First-principles data

We ran r2SCAN on SrPd$_{2}$In$_{5}$ [Immm, orthorhombic] and found that its L* (CIELAB colour) is 86, its CIELAB a* is -2, its b* is 6 and its C* value in CIELAB color space is 7. We ran r2SCAN on BaMg$_{2}$Zn$_{2}$ [I4/mmm, tetragonal] and found that its average volume per atom is 26.0 A^3/atom. When WRh$_{3}$Zn$_{2}$ [P4/mmm, tetragonal] is calculated with r2SCAN, the maximum ρλ over the transport axes is 15.4 ×10⁻¹⁶ Ω m². We ran r2SCAN on CoIrZn [I4mm, tetragonal] and found that its partial DOS of Co 3d states at E$_{F}$ per eV and Co atom is 0.48, its partial DOS of Ir 5d states at E$_{F}$ per eV and Ir atom is 0.40 and its partial DOS of Zn 3d states at E$_{F}$ per eV and Zn atom is 0.014. We ran r2SCAN on UB$_{12}$H$_{12}$ [P31c, trigonal] and found that its U 6d PDOS per atom integrated over occupied states is 1.2, its occupied U 6d band center relative to the valence band maximum is -7.90 eV, its U 5f PDOS per atom integrated over occupied states is 3.8, its occupied U 5f band center relative to the valence band maximum is -0.17 eV, its B 2p PDOS per atom integrated over occupied states is 2.3 and its occupied B 2p band center relative to the valence band maximum is -7.44 eV. When Li$_{7}$Co$_{5}$O$_{12}$ [P$\bar{1}$, triclinic] is calculated with r2SCAN+U, the magnetization M is 0.00 μB per atom. We ran r2SCAN on Na$_{9}$O$_{2}$Br$_{3}$ [P$\bar{3}$m1, trigonal] and found that its VB1–VB2 splitting is 2.41 eV. We ran r2SCAN on Zr$_{5}$Sn$_{3}$Ge [P6$_{3}$/mcm, hexagonal] and found that its σ$_{abs}$/V for a small spherical nanoparticle in water at λ = 400–700 nm is 13 μm²/μm³ and its σ$_{abs}$/V for a small spherical nanoparticle in water at λ = 700–1350 nm is 5.1 μm²/μm³. We ran r2SCAN on SrCa$_{2}$In$_{2}$Ge [Cmcm, orthorhombic] and found that its ω$_{p}$ is 2.76 eV, its root-mean-square Fermi velocity is 4.97 ×10⁵ m/s, its resistivity–mean free path product (ρλ) is 34.1 ×10⁻¹⁶ Ω m², its smallest intraband plasma frequency is 1.33 eV, its largest intraband plasma frequency is 4.37 eV and its ρλ along the most favorable axis is 14.5 ×10⁻¹⁶ Ω m². We ran HSE06 on C$_{4}$H$_{6}$N$_{2}$OS [P2$_{1}$2$_{1}$2$_{1}$, orthorhombic] and found that its calculated electronic band gap is 4.94 eV. When TaFe$_{4}$Ni [F$\bar{4}$3m, cubic] is calculated with r2SCAN, the average volume per atom is 12.5 A^3/atom. We ran r2SCAN on TiNbMnFe [F-43m] and found that its Re ε$_{r}$ at 633 nm wavelength is 20 and its imaginary part of the dielectric function at 633 nm is 38. We ran r2SCAN+U+rVV10 on TmCrCl$_{6}$ [C2, monoclinic] and found that its intralayer electron effective mass is 7.3 m_e, its electron DOS mass m$_{de}$ is 5.0 m_e, its effective DOS N$_{c}$ (T = 300 K) is 2.8e+20 cm⁻³, its gap to the next-higher conduction band in the same spin channel is 0.05 eV, its ΔE from CBM to opposite-spin CBM is 1.16 eV and its hole mass is 3.7 m_e. We ran GW (G0W0@r2SCAN) on LaYO$_{3}$ [P2$_{1}$/m, monoclinic] and found that its calculated smallest valence-to-conduction band separation at the same k-point is 4.58 eV, its Z$_{VBM}$ is 0.76, its Z factor at the conduction band edge is 0.85, its calculated fundamental gap including spin–orbit effects is 4.58 eV and its calculated smallest direct gap including spin–orbit coupling (SOC) is 4.58 eV. We ran r2SCAN on NdPt$_{3}$B [P4mm, tetragonal] and found that its average volume per atom is 16.4 A^3/atom. When NdPt3B (P4mm) is measured, the volume is 16.06 Å³/atom (diffraction). When Y2HfN3 [P-3m1] is calculated with r2SCAN, the C$_{11}$ is 398 GPa, the C$_{12}$ is 102 GPa, the C$_{13}$ is 110 GPa, the C$_{33}$ is 401 GPa, the C$_{44}$ is 157 GPa and the C$_{14}$ is 10.5 GPa. When Y2TeO6 [P212121] is calculated with r2SCAN shifted to the HSE06 gap, the n (E ∥ a, λ = 589 nm) is 1.91, the refractive index n$_{b}$ at 589 nm is 1.90 and the refractive index along the c axis at 589 nm is 1.92. When NaSr$_{3}$SbO$_{6}$ [R$\bar{3}$c, rhombohedral] is calculated with r2SCAN, the electron DOS mass m$_{de}$ is 0.41 m_e, the effective DOS N$_{c}$ (T = 300 K) is 6.6e+18 cm⁻³, the E$_{CB2}$ − E$_{CB1}$ is 1.51 eV, the hole mass is 3.0 m_e, the effective hole mass for density of states calculations is 5.8 m_e and the effective DOS N$_{v}$ (T = 300 K) is 3.5e+20 cm⁻³. We ran r2SCAN on ScPt$_{3}$Ga$_{2}$ [P6$_{3}$/mmc, hexagonal] and found that its unscreened Drude ħω_p is 4.57 eV, its minimum unscreened plasma energy over polarizations is 3.25 eV, its lowest bulk plasmon energy is 14.24 eV, its −ε′/ε″ (633 nm) is 0.02, its solar absorptance of an opaque sample is 44 % and its visible light transmittance of a 10 nm film is 38 %. When Sr$_{2}$Rh$_{3}$IrGa$_{4}$ [P$\bar{4}$m2, tetragonal] is calculated with r2SCAN, the interband ε$_{2}$ at 3 eV is 9.0 and the interband ε$_{2}$ at 5 eV is 3.9. We ran r2SCAN+rVV10 on Rb$_{2}$Sc$_{2}$SnS$_{6}$ [C2/m, monoclinic] and found that its formation enthalpy is -1.63 eV atom⁻¹. When Y$_{2}$IrGeSi [C2/m, monoclinic] is calculated with r2SCAN, the magnetization M is 0.10 μB per atom. When antimony-121 Mössbauer spectra of CaAuSb [P6$_{3}$/mmc, hexagonal] is calculated with r2SCAN, the chemical isomer shift of antimony with respect to InSb is 1.52 mm/s, the quadrupolar coupling constant at the Sb nucleus is 9.28 mm/s, the electric field gradient V$_{zz}$ at Sb is -21.2 ×10²¹ V/m² and the electric field gradient asymmetry η at the antimony nucleus is 0.00. When LaNi$_{3}$Pt$_{2}$ [P6/mmm, hexagonal] is calculated with r2SCAN, the σ$_{abs}$/V for a small spherical nanoparticle in water at λ = 400–700 nm is 16 μm²/μm³ and the σ$_{abs}$/V for a small spherical nanoparticle in water at λ = 700–1350 nm is 4.0 μm²/μm³.